OFR2 gives CuSi (#194) a heat of formation of 0.41 eV per atom.
r²SCAN gives TiP-type AsHf ((0001) plane strained biaxially by +2%) a mean density of states in a window of roughly ±0.2 eV centred on EF of 0.312 states/eV per atom, a strain energy per atom of 9.085 meV atom⁻¹ and a mean in-plane stress σ∥ (positive = tensile) of 3.632 GPa.
r²SCAN predicts that Rh5Co (P4/mmm) (-1% uniaxial strain along [001]) has a magnetic moment of 0.00 μ_B/atom.
HSE06 gives RbCoSe2 (C2/c) a magnetic moment of 0.08 μ_B/atom.
SCAN+rVV10 predicts that Ge4Si3 (#12) (at p = 4 GPa) has a computed lowest direct band-gap energy E_dir of 1.137 eV.
PET-OMat-S+D3(BJ) (machine-learned potential) gives S6Se4Sn3Zr2 (#156) a lowest optical phonon frequency at Γ (imaginary shown as negative) of 16.34 cm-1.
SevenNet-0 (machine-learned potential) predicts that AgIMg2O6 (#146) (R3-type order, 88% pairs of dissimilar atoms) has a stiffness matrix element C44 of 19.31 GPa, a highest Γ-point phonon frequency of the simulation cell of 635.6 cm-1, an E − E(R3 order, 100% unlike pairs) of 14.05 meV atom⁻¹, a polycrystalline Poisson's ratio ν (Hill average) of 0.347, a vL (polycrystal) of 5.287 km/s and a polycrystalline transverse sound velocity of 2.562 km/s.
LDA predicts that AuGaSe2 (P42/m) (remark: doubtful: it relaxed to a cell whose proportions differ from the given one's by over 8%) has a heat of formation of -0.26 eV per atom.
evGW0@r2SCAN gives Na2Se5 (C2/m) (+0.75% shear strain between [001] and [010]) a computed energy band gap of 1.39 eV.
In experiments on C4N5S3 (P-1) at ambient pressure, the volume is 13.91 Å³/atom (293 K, diffraction). HSE06+D3(BJ) predicts that C4N5S3 (P-1) (at 1.5 GPa) has a cell volume per atom of 12.5 Å³/atom.
r2SCAN+D3(BJ) predicts that C14H24Si2 (#12) has a heat of formation of -0.15 eV per atom.
PET-OMat-S (machine-learned potential) predicts that C2Se2SnTi3 (#156) has a heat of formation of -0.63 eV per atom.
PBEsol predicts that Cr7Ru (#139) (remark: doubtful) has an optical reflectance for 589 nm light of 66.62 %, a real part of the complex refractive index at 589 nm of 4.475, a k at 589 nm of 4.864, a real part of the complex refractive index at 193 nm of 0.895 and a k at 193 nm of 2.414.
In experiments on unstrained KTa0.5Nb0.5O3 (alloy), the band gap is 3.6 eV. GW (G0W0@r2SCAN) gives K2NbO6Ta (#8) (-1% uniaxial strain parallel to [001]) a computed energy band gap of 3.52 eV.
r²SCAN predicts that Ti2SiGe (C2/m) (-0.5% biaxial strain in the (100) plane) has a cell volume per atom of 15.2 Å³/atom.
HSE06 gives Al2AsIn4P5 (#156) ((0001) plane strained biaxially by +0.8%) a relative change in the (0001) interplanar spacing of -0.440 %.
r²SCAN predicts that AgCrI6Rb2 (#164) (AFM stacking of FM (0001) layers) has a max. atomic spin moment ms of 3.221 μB and a ΔE vs. ferromagnetic start of 2.08 meV per Cr atom.
mBJ predicts that Lu2NbO7Ti (#63) has a magnetic moment of 0.09 μ_B/atom.
Experiment gives GaSe (P63/mmc) a volume of 24.24 Å³/atom (diffraction). rev-vdW-DF2 predicts that γ-GaSe (R3m) has a cell volume per atom of 24.9 Å³/atom.
MACE-MPA-0 (machine-learned potential) predicts that O6Ta2Ti (#12) (C2/m-type order, 33% pairs of dissimilar atoms) has a heat of formation of -2.94 eV per atom.
r²SCAN predicts that AgSSeY (#4) (at p = 8 GPa) has an electron effective mass of 0.57 m_e.
r²SCAN gives C4N4PtZn (#132) (at p = 3 GPa) a cell volume per atom of 17.1 Å³/atom.
HSE06+D3(BJ) predicts that Pt5PdS12 (C2/m) (on the lattice of Pt5PdSe12) has a computed energy band gap of 1.22 eV.
vdW-DF-C09 gives CdHgSe2 (#227) (remark: doubtful: it includes the strain energy of another functional's geometry) an energy relative to the ordered P4/mmm structure of 10.39 meV atom⁻¹.